tetragonal PbAl<sub>2</sub>Mn<sub>2</sub>Ge (#99) by MS2 -> density of states within about 0.2 eV of the Fermi level 0.304 states/eV per atom, spin polarisation near the Fermi level -52.12 %, largest spin moment on one atom 1.826 μB
WNI, 2D form by LDA -> density of states within about 0.2 eV of the Fermi level 0.574 states/eV per atom
trigonal AlGaInN<sub>3</sub> (#156) by LDA -> bulk modulus 176 GPa
tetragonal scandium niobate (ScNbO<sub>4</sub>) (#115) by r²SCAN -> lowest optical phonon at the zone centre (negative if imaginary) -150.6 cm⁻¹
rhombohedral BAlAsSb (#160) by PET-OMat-S (machine-learned potential) -> lowest optical phonon at the zone centre (negative if imaginary) 77.53 cm⁻¹
monoclinic Zn<sub>2</sub>SeTe (#3), biaxially strained by -1.2% in the (100) plane by Stillinger-Weber (force field) (remark: doubtful: it relaxed to a cell whose proportions differ from the given one's by over 8%) -> volume 24.1 Å³/atom
monoclinic SiGe (#13), biaxially strained by +4.5% in the (001) plane by optB88-vdW -> density of states within about 0.2 eV of the Fermi level 0.404 states/eV per atom
TiZrPtS<sub>6</sub>, 2D form by r²SCAN (remark: doubtful: it includes the strain energy of another functional's geometry) -> energy of formation -1.17 eV/atom
corundum-type gallium oxide, ε_[0001] = +1%, uniaxial by r²SCAN -> lattice constant a 4.987 Å, lattice constant c 13.61 Å, density 6.372 g/cm³, mean distance to the nearest neighbour 1.935 Å, shortest distance from O to its first shell of neighbours 1.935 Å, longest distance from O to its first shell of neighbours 2.079 Å; vs experiment: unstrained Ga2O3 (alpha, R-3c): density 6.44 g/cm³; unstrained Ga2O3 (α, corundum, R-3c): a = 4.983, c = 13.423 Å
demicheleite-(Br) (bismuth sulfobromide), biaxially strained by -1.5% in the (100) plane by PET-OMat-S+D3(BJ) (machine-learned potential) -> volume 26.4 Å³/atom; vs experiment: unstrained BiSBr (Pnma): volume 26.00 Å³/atom (diffraction)
FePd (Pm-3m), at 3 GPa by r²SCAN (remark: not the ground state) -> density of states within about 0.2 eV of the Fermi level 1.042 states/eV per atom, mean Fermi velocity 3.360 10⁵ m/s, spin polarisation near the Fermi level -76.90 %, largest spin moment on one atom 3.281 μB; vs experiment: FePd (CuAuI type, P4/mmm) at ambient pressure: ordered moment 2.85 μB (for Fe)
rhombohedral In<sub>3</sub>TiO<sub>6</sub> (#146), ε_[11-20] = +3.6%, uniaxial by SevenNet-l3i5 (machine-learned potential) -> volume 12.9 Å³/atom
cubic cesium lead bromide by r²SCAN -> mean electron mass 0.22 m_e
orthorhombic Ge<sub>5</sub>S<sub>4</sub>Se (#71) by PBE -> energy of formation -0.20 eV/atom
wurtzite gallium antimonide by PBE0 -> calculated band gap 1.33 eV; vs experiment: GaSb (P63mc): band gap 0.84 eV (nanostructure, monochromated valence EELS onset)
In2GaAlO6 (P-6m2, no. 187) by rSCAN -> hole mass (harmonic mean over directions) 1.924 m_e